Q: What does DFT-r2SCAN give for Ca3Al2S6 in R3?
A: The theoretical density is 2.218 g/cm3, the mean NN distance is 2.371 Å, the length of lattice vector a is 7.018 Å, the c is 19.30 Å and the average distance from the S site to its first coordination shell is 2.377 Å.

Task: estimate the DFT-r2SCAN result for Pd3InC (palladium indium carbide) in Pm-3m.
Answer: theoretical density 10.19 g/cm3, mean NN distance 2.260 Å, length of lattice vector a 4.173 Å and mean bond length between the Pd site and its 2 nearest neighbours 2.087 Å

Task: estimate the DFT-PBEsol result for CuGaI4 in I-4.
Answer: theoretical density 5.001 g/cm3, mean NN distance 2.573 Å, length of lattice vector a 6.126 Å, c 11.34 Å and mean bond length between the Ga site and its 4 nearest neighbours 2.579 Å
As measured, CuGaI4 (I-4) has a = 6.123, c = 11.497 Å (diffraction).

Task: estimate the DFT-r2SCAN result for Ta3MoO6 in R3.
Answer: theoretical density 10.83 g/cm3, mean NN distance 2.091 Å, length of lattice vector a 4.843 Å, c 16.64 Å and mean bond length between the Ta site and its 6 nearest neighbours 2.113 Å

Task: estimate the DFT-r2SCAN result for VSiO2 in R-3m.
Answer: theoretical density 4.788 g/cm3, mean NN distance 1.848 Å, length of lattice vector a 2.696 Å, c 18.35 Å and mean bond length between the Si site and its 2 nearest neighbours 1.795 Å

Q: What does DFT-r2SCAN give for In3BAs3Sb in Pmm2?
A: The theoretical density is 5.685 g/cm3, the mean NN distance is 2.426 Å, the length of lattice vector a is 4.131 Å, the lattice parameter b is 8.402 Å, the c is 5.905 Å and the mean bond length between the B site and its 4 nearest neighbours is 2.224 Å.

Q: What does DFT-r2SCAN give for Sb2B3P4As in R3m?
A: The theoretical density is 4.284 g/cm3, the mean NN distance is 2.156 Å, the length of lattice vector a is 3.421 Å, the c is 54.47 Å and the mean bond length between the Sb site and its 4 nearest neighbours is 2.740 Å.

Q: What does DFT-HSE06 give for TlHgRhI6 (thallium mercury rhodium iodide) in P312?
A: The theoretical density is 5.774 g/cm3, the mean NN distance is 2.809 Å, the length of lattice vector a is 7.440 Å, the c is 7.615 Å and the mean bond length between the Hg site and its 6 nearest neighbours is 3.015 Å.

Task: estimate the DFT-r2SCAN result for Na4AuI2Cl in P2/m.
Answer: theoretical density 4.145 g/cm3, mean NN distance 3.002 Å, length of lattice vector a 7.436 Å, lattice parameter b 4.349 Å, c 7.607 Å and conventional-cell β 109.7 °

Q: What does DFT-r2SCAN give for SrAu2Si2 (strontium gold silicide) in I4/mmm?
A: The theoretical density is 9.000 g/cm3, the mean NN distance is 2.656 Å, the length of lattice vector a is 4.427 Å, the c is 10.13 Å and the mean bond length between the Sr site and its 16 nearest neighbours is 3.355 Å.
Measurements on it find a = 4.37, c = 10.14 Å (single crystal, single-crystal X-ray diffraction).

Task: estimate the DFT-r2SCAN result for Sn2P2TeSe in Imm2.
Answer: theoretical density 5.406 g/cm3, mean NN distance 2.685 Å, length of lattice vector a 3.739 Å, lattice parameter b 4.906 Å, c 16.94 Å and mean bond length between the Sn site and its 9 nearest neighbours 3.150 Å

Q: What does DFT-r2SCAN give for V2Nb2CN3 in P4mm?
A: The theoretical density is 7.144 g/cm3, the mean NN distance is 2.063 Å, the length of lattice vector a is 3.051 Å, the c is 8.534 Å and the mean bond length between the V site and its 6 nearest neighbours is 2.128 Å.

Task: estimate the DFT-r2SCAN result for YTl2BiSeS3 in Pm.
Answer: theoretical density 6.643 g/cm3, mean NN distance 2.895 Å, length of lattice vector a 7.136 Å, lattice parameter b 4.106 Å, c 7.882 Å and conventional-cell β 107.3 °

Q: What does DFT-HSE06 give for Sr3Sc2O6 (strontium scandium oxide) in I4/mmm?
A: The theoretical density is 4.493 g/cm3, the mean NN distance is 2.138 Å, the length of lattice vector a is 4.061 Å, the c is 20.12 Å and the mean bond length between the Sc site and its 5 nearest neighbours is 2.043 Å.

Task: estimate the DFT-r2SCAN result for HfZn2 in P-3m1.
Answer: theoretical density 10.45 g/cm3, mean NN distance 2.729 Å, length of lattice vector a 4.481 Å, c 5.654 Å and mean bond length between the Hf site and its 14 nearest neighbours 2.970 Å

Q: What does DFT-r2SCAN give for BaF2 (barium fluoride) in P-62m?
A: The theoretical density is 5.466 g/cm3, the mean NN distance is 2.664 Å, the length of lattice vector a is 6.813 Å, the c is 3.975 Å and the min. NN distance for Ba is 2.572 Å.
In the lab, BaF2 (Fm-3m) shows a density of 4.89 g/cm³ (printed as specific gravity).

Task: estimate the DFT-r2SCAN result for intermetallic MgCu2Ga in Fm-3m.
Answer: theoretical density 6.689 g/cm3, mean NN distance 2.612 Å, length of lattice vector a 6.033 Å and mean bond length between the Ga site and its 8 nearest neighbours 2.612 Å

Q: What does DFT-HSE06 give for Ba2Ca4HfO8 in I4/mmm?
A: The theoretical density is 4.841 g/cm3, the mean NN distance is 2.327 Å, the length of lattice vector a is 7.092 Å, the c is 10.11 Å, the mean interatomic distance between barium and its 6 nearest neighbouring atoms is 2.538 Å and the mean interatomic distance between calcium and its 6 nearest neighbouring atoms is 2.534 Å.

Q: What does DFT-r2SCAN give for CsNaCdSe2 (cesium sodium cadmium selenide) in I-4m2?
A: The theoretical density is 4.571 g/cm3, the mean NN distance is 2.987 Å, the length of lattice vector a is 4.565 Å, the c is 14.86 Å and the mean bond length between the Se site and its 4 nearest neighbours is 2.764 Å.

Q: What does DFT-r2SCAN give for intermetallic Sc2Pd4ZnGa in P4/mmm?
A: The theoretical density is 8.534 g/cm3, the mean NN distance is 2.739 Å, the length of lattice vector a is 4.455 Å, the c is 6.379 Å and the mean bond length between the Pd site and its 8 nearest neighbours is 2.740 Å.

Task: estimate the DFT-r2SCAN result for Ba4TeO3 in Pm-3m.
Answer: theoretical density 5.228 g/cm3, mean NN distance 3.065 Å, length of lattice vector a 6.129 Å, mean interatomic distance between oxygen and its 6 nearest neighbouring atoms 3.065 Å and mean interatomic distance between tellurium and its 6 nearest neighbouring atoms 3.065 Å

Task: estimate the DFT-PBEsol result for intermetallic Ba3Ca in Pm-3m.
Answer: theoretical density 3.463 g/cm3, mean NN distance 4.247 Å, length of lattice vector a 6.007 Å and mean bond length between the Ca site and its 12 nearest neighbours 4.247 Å

Q: What does DFT-r2SCAN give for Ca3Cd2P4 in C2/m?
A: The theoretical density is 3.874 g/cm3, the mean NN distance is 2.628 Å, the length of lattice vector a is 15.36 Å, the lattice parameter b is 4.234 Å, the c is 6.713 Å and the conventional-cell β is 112.9 °.

Q: What does DFT-r2SCAN give for intermetallic ZrAgGa in P-6m2?
A: The theoretical density is 8.142 g/cm3, the mean NN distance is 2.737 Å, the length of lattice vector a is 4.486 Å, the c is 3.146 Å and the mean bond length between the Ga site and its 3 nearest neighbours is 2.590 Å.

Task: estimate the DFT-r2SCAN result for intermetallic Ca2CdIn in P4/mmm.
Answer: theoretical density 4.560 g/cm3, mean NN distance 3.308 Å, length of lattice vector a 3.720 Å, c 8.088 Å and mean bond length between the Cd site and its 8 nearest neighbours 3.297 Å

Q: What does DFT-r2SCAN give for Ga6N5As in P31m?
A: The theoretical density is 6.062 g/cm3, the mean NN distance is 1.993 Å, the length of lattice vector a is 5.746 Å, the c is 5.397 Å and the average distance from the Ga site to its first coordination shell is 1.980 Å.

Task: estimate the DFT-r2SCAN result for TaNb2Au6Al3 in Cmmm.
Answer: theoretical density 13.54 g/cm3, mean NN distance 2.765 Å, length of lattice vector a 4.239 Å, lattice parameter b 12.70 Å, c 7.426 Å and mean bond length between the Al site and its 12 nearest neighbours 2.814 Å

Q: What does DFT-r2SCAN give for B2 PdIn (-0.8% uniaxial strain along [110])?
A: The theoretical density is 10.56 g/cm3, the mean NN distance is 2.819 Å, the distance from indium to the closest atom in its first coordination shell is 2.819 Å, the longest In–neighbour distance in the first coordination sphere is 2.836 Å and the average transverse strain is 0.314 %.

Q: What does DFT-r2SCAN give for Pt2Si in I4/mmm?
A: The theoretical density is 16.02 g/cm3, the mean NN distance is 2.512 Å, the length of lattice vector a is 2.957 Å, the c is 9.913 Å and the mean bond length between the Pt site and its 12 nearest neighbours is 2.809 Å.
In experiments on Pt2Si (I4/mmm), the density is 16.268 g/cm³ (X-ray) and a = 3.948, c = 5.963 Å (diffraction).

Task: estimate the DFT-PBEsol result for Ga3NP2 in Imm2.
Answer: theoretical density 4.706 g/cm3, mean NN distance 2.097 Å, length of lattice vector a 3.622 Å, lattice parameter b 10.93 Å, c 5.084 Å and average distance from the Ga site to its first coordination shell 2.017 Å

Q: What does DFT-r2SCAN give for Ga4AlPSb4 in R3m?
A: The theoretical density is 5.025 g/cm3, the mean NN distance is 2.566 Å, the length of lattice vector a is 4.254 Å, the c is 52.12 Å and the mean bond length between the P site and its 4 nearest neighbours is 2.498 Å.

Q: What does DFT-PBEsol give for Mo2N (molybdenum nitride) in R-3m?
A: The theoretical density is 9.704 g/cm3, the mean NN distance is 2.127 Å, the length of lattice vector a is 2.874 Å, the c is 14.78 Å and the mean bond length between the Mo site and its 3 nearest neighbours is 2.127 Å.
As measured, Mo2N (fcc, Fm-3m) has a density of 9.46 g/cm³.